Crystal, Space group, Method, Result, measured
Ir2Si(111) slab, Fm-3m, DFT-r2SCAN, specific surface energy 2.29 J/m^2, -
RaBaO2, R-3m, DFT-r2SCAN, density ρ 7.33 g cm⁻³; ΔE vs. competing phases 5 meV per atom; cohesive energy of the solid 4.93 eV/atom, -
HP-Bi2O3, P31c, DFT-r2SCAN, volume 16.1 Å3/atom, Bi2O3 (P-421c): volume = 16.88 Å³/atom (diffraction)
AgMgVO4, Pnma, DFT-r2SCAN, heat of formation -2.23 eV/atom, -